First-principles data

Formula	Symmetry	System	observed	Functional	Remark	Result
HfPdPb	No. 129	-	-	r2SCAN+rVV10	-	crystal density 12.50 g/cm^3; E_hull (compound itself excluded from the hull) 217 meV per atom; cohesive energy Ec 5.05 eV atom⁻¹; density of states at the Fermi level 0.66 per eV per atom
calcite-type barium carbonate	-	-	BaCO3 (Pnma): volume = 15.19 Å³/atom (diffraction)	r²SCAN	-	cell volume per atom 17.1 Å³ per atom
thallium(I) oxalate	No. 14	-	volume = 15.88 Å³/atom (296 K, diffraction)	r2SCAN+rVV10	-	cell volume per atom 15.2 Å³ per atom
RbNa2VO4	No. 121	-	-	r²SCAN	-	cell volume per atom 15.6 Å³ per atom
KY2MnO5	No. 71	neutral oxygen vacancy defect (Vac_O), O-rich	-	r2SCAN+U	-	defect formation enthalpy ΔHf 3.63 eV
Sc3Mn3SiAs2	P-62m	-	-	r²SCAN	-	total magnetic moment per atom 0.92 Bohr magnetons per atom
CsTaN2	I-42d	-	-	r2SCAN+rVV10	-	cell volume per atom 20.9 Å³ per atom
675 °C-annealed MoS2 with a WS2 content of 25% and tantalum doping of 10^20.6 cm⁻³ (growth conditions: 800 °C, anion share 0, 10^−4 bar hydrogen)	-	-	-	our DFT code (r2SCAN)	hydrogen from H2 or its compound with the anion, whichever gives it the lower chemical potential	log10 of the p-type carrier density in 1/cm³ 20.60; log₁₀ solid solubility (cm⁻³) 20.66; μ − μ_sat -0.0392 eV
barium hexafluoroplatinate	No. 148	-	-	r²SCAN	-	cell volume per atom 14.2 Å³ per atom
Rb2LiBi(100) slab	No. 63	-	-	r2SCAN+rVV10	-	ionization energy (IE) calculated with a semilocal XC functional 2.43 eV; electron affinity (semilocal DFT) 1.66 eV
Ca4PbI4(20-3) slab	No. 12	-	-	rev-vdW-DF2	-	surface formation energy 0.20 J/m²
TlBiO2(NO3)2	No. 24	-	-	r2SCAN+rVV10	-	crystal density 6.65 g/cm^3; E_hull (compound itself excluded from the hull) 26 meV per atom; cohesive energy Ec 3.76 eV atom⁻¹
BaPdAg	No. 194	-	-	r²SCAN	-	total magnetic moment per atom 0.00 Bohr magnetons per atom
BaRh2B2	No. 70	-	BaRh2B2 (I4/mmm): volume = 17.24 Å³/atom (diffraction)	r²SCAN	-	cell volume per atom 16.0 Å³ per atom
Ni4Al3Si5	No. 160	-	-	r²SCAN	-	cell volume per atom 13.5 Å³ per atom
Zn-doped CuGaS2 (10^20.5 cm⁻³) grown at 900 °C with an anion share of 1 and a Cu share of 1	-	-	-	VASP (PBEsol with hybrid band edges)	-	log10 of the p-type carrier density in 1/cm³ 16.66; log₁₀ solid solubility (cm⁻³) 21.27; μ − μ_sat -0.189 eV